First-principles data

Formula; Space group; Case; experiment; Functional; Remark; Result
GeAs₂Te₄; R-3m, no. 166; thallium dopant on a germanium site, 1 of 4 replaced; -; DFT-r2SCAN; -; "calculated largest energy gap near the Fermi level 0.318 eV; calculated energy separation between the highest filled and lowest empty states 0.000 eV"
Cu2HgBr3I; Cm; neutral Br-on-I antisite, 35-atom cell; -; DFT-PBEsol; -; "calculated largest energy gap near the Fermi level 0.230 eV; calculated energy separation between the highest filled and lowest empty states 0.230 eV"
La2Sn2O7; Fd-3m; Te substituting for Sn, 1 in 8; undoped La2Sn2O7 (cubic, Fd-3m): optical gap 3.93 eV (hydrothermal powder, 13 nm crystallites, from absorption edge, UV-vis diffuse reflectance); optPBE-vdW; -; "calculated largest energy gap near the Fermi level 1.789 eV; calculated energy separation between the highest filled and lowest empty states 1.789 eV"
baddeleyite-type TiO2; P21/c; Te substituting for Ti, 1 in 16; undoped TiO2 (anatase, I41/amd): band gap 3.2 eV (bulk value); r2SCAN50; -; "calculated largest energy gap near the Fermi level 5.538 eV; calculated energy separation between the highest filled and lowest empty states 5.538 eV"
chalcopyrite ZnSiAs₂; I-42d, no. 122; bromine dopant on an arsenic site, 1 of 16 replaced; undoped ZnSiAs2 (I-42d): band gap 1.7 eV; DFT-HSE06; -; "calculated largest energy gap near the Fermi level 0.930 eV; calculated energy separation between the highest filled and lowest empty states 0.930 eV"
Pb5Sn3S8; Pmm2; neutral S vacancy (site 2 of 6), 32-atom cell; -; SCAN0; doubtful: the cells may differ in a second way, such as a distortion that only some of them made, so their differences needn't come from the stated change; "calculated largest energy gap near the Fermi level 1.026 eV; calculated energy separation between the highest filled and lowest empty states 1.026 eV"
ZnAlNO; Pmc21; As substituting for O, 1 in 8; -; DFT-PBEsol; -; "calculated largest energy gap near the Fermi level 0.642 eV; calculated energy separation between the highest filled and lowest empty states 0.000 eV"
InAl2As3; Cc; Pb substituting for Al (site 1 of 2), 1 in 12; -; AM05; -; "calculated largest energy gap near the Fermi level 0.543 eV; calculated energy separation between the highest filled and lowest empty states 0.000 eV"
cesium platinum telluride (Cs₂Pt₃Te₄); Fmmm, no. 69; neutral oxygen interstitial defect, calculated in a cell of 36 atoms; -; DFT-HSE06; -; "calculated largest energy gap near the Fermi level 1.238 eV; calculated energy separation between the highest filled and lowest empty states 1.238 eV"
MnTeMoO₆; -; neutral vacant molybdenum site in a sheet, calculated in a cell of 36 atoms; -; HISS; -; "calculated largest energy gap near the Fermi level 3.051 eV; calculated energy separation between the highest filled and lowest empty states 3.051 eV; M_tot per cell 20 μB; maximum atom-resolved spin moment 4.416 μB"
ordered Sc₀.₂₅Al₀.₇₅N; Amm2, no. 38; arsenic dopant on a nitrogen site (next to 4 Al), 1 of 32 replaced; -; DFT-r2SCAN; -; "calculated largest energy gap near the Fermi level 2.570 eV; calculated energy separation between the highest filled and lowest empty states 2.570 eV"
ordered inverse spinel TiZn₂O₄; -; gallium dopant on a titanium site, 1 of 4 replaced; undoped TiZn2O4 (cubic inverse spinel, Fd-3m): optical gap 3.44 eV (direct Tauc plot, phase assigned within multiphase powder, diffuse reflectance Tauc plot); r2SCAN+D3(BJ); doubtful: the moment doesn't fit the electron count, so bands are partly filled on this k-mesh; "calculated largest energy gap near the Fermi level 2.503 eV; calculated energy separation between the highest filled and lowest empty states 0.000 eV"
Ca₄LiB₃N₆; Im-3m, no. 229; gallium dopant on a boron site, 1 of 6 replaced; -; DFT-HSE06; -; "calculated largest energy gap near the Fermi level 2.896 eV; calculated energy separation between the highest filled and lowest empty states 2.896 eV"
Al₇P₄As₃; P1, no. 1; -; -; evGW@r2SCAN; -; "calculated largest energy gap near the Fermi level 2.290 eV; calculated energy separation between the highest filled and lowest empty states 2.290 eV"
GeS₂; I-42d, no. 122; gold dopant on a germanium site, 1 of 10 replaced; undoped GeS2 (amorphous): optical gap 3.07 eV; DSH; doubtful: the run may have ended in a false, metastable or unconverged electronic or spin state; "calculated largest energy gap near the Fermi level 1.465 eV; calculated energy separation between the highest filled and lowest empty states 0.000 eV; maximum atom-resolved spin moment 0.133 μB"
Ba₃SiO₅; I4/mcm, no. 140; ruthenium dopant on a silicon site, 1 of 4 replaced; -; DFT-HSE06; -; "calculated largest energy gap near the Fermi level 1.956 eV; calculated energy separation between the highest filled and lowest empty states 1.956 eV; M_tot per cell 2 μB"
cesium potassium cadmium phosphide (Cs₂K₂CdP₂); R-3m, no. 166; neutral cesium on the potassium site, calculated in a cell of 49 atoms; -; DFT-HSE06; -; "calculated largest energy gap near the Fermi level 1.335 eV; calculated energy separation between the highest filled and lowest empty states 1.335 eV"
ordered AlP₀.₆As₀.₄; C2, no. 5; neutral vacant arsenic site, calculated in a cell of 30 atoms; -; evGW0@r2SCAN; doubtful; calculated largest energy gap near the Fermi level 0.986 eV
radium palladium oxide (RaPdO₂); Cmcm, no. 63; phosphorus dopant on an oxygen site, 1 of 16 replaced; -; DFT-HSE06; -; "calculated largest energy gap near the Fermi level 1.109 eV; calculated energy separation between the highest filled and lowest empty states 1.109 eV; M_tot per cell 1 μB; maximum atom-resolved spin moment 0.393 μB"
AlGa₅P₄As₂; Pm, no. 6; -; -; DFT-HSE06; -; "calculated largest energy gap near the Fermi level 2.018 eV; calculated energy separation between the highest filled and lowest empty states 2.018 eV"
ReMg₇P₄N₁₂; P1, no. 1; pair in the far arrangement; -; TM; -; "calculated largest energy gap near the Fermi level 0.448 eV; calculated energy separation between the highest filled and lowest empty states 0.448 eV"
ordered Cd₀.₄Zn₀.₆O; R-3m, no. 166; mercury dopant on a cadmium site, 1 of 8 replaced; Cd0.4Zn0.6O (alloy, wurtzite, P63mc): optical gap 2.95 eV (direct, electrodeposited polycrystalline film, optical transmission); DFT-HSE06; -; "calculated largest energy gap near the Fermi level 1.297 eV; calculated energy separation between the highest filled and lowest empty states 1.297 eV"
natrochalcite-type NaH₃Co₂Mo₂O₁₀; -; -; -; r2SCAN+rVV10; -; "calculated largest energy gap near the Fermi level 1.639 eV; calculated energy separation between the highest filled and lowest empty states 1.639 eV"
ordered ZnS₀.₅Se₀.₅; P1, no. 1; -; -; OFR2; -; "calculated largest energy gap near the Fermi level 1.737 eV; calculated energy separation between the highest filled and lowest empty states 1.737 eV"